Crystal & Symmetry & System & Functional & Calculated bandgap [eV] & lab value \\
\hline
Ca₄SnO₅ & I4, #79 & - & HSE06 & 2.86 & - \\
CoSn(101̄0) & P6₃/mmc, #194 & 10.0 Å slab & HSE06 & 0.00 & bulk CoSn (P6/mmm): band gap = 0 eV (metallic, no gap) \\
ordered Sn₀.₂₅Ge₀.₅Si₀.₂₅Se₁.₇₅S₀.₂₅ & P1, #1 & - & revPBE0 & 3.56 & - \\
PtSSe & R-3m & - & HSE06+D3 & 0.89 & - \\
HfTa2WC4 & Cm & - & HSE06 & 0.00 & - \\
BaPtGe3 & I4mm & (100) surface, 4.6 Å film & HSE06 & 0.00 & - \\
Y₂RhSn(010) & P2₁/m, #11 & 5.8 Å slab & HSE06 & 0.00 & - \\
La5GaSe4 & I4/m & (100) surface, 19.2 Å film & r2SCAN+D4 & 0.00 & - \\